{"compound": "h-ScN", "method": "DFT (PBEsol)", "remark": "without LO-TO splitting", "ω_max(Γ) [1/cm]": 503, "measured": "ScN (Fm-3m): highest zone-centre phonon = 340.7 cm⁻¹ (film, spectroscopic ellipsometry)"}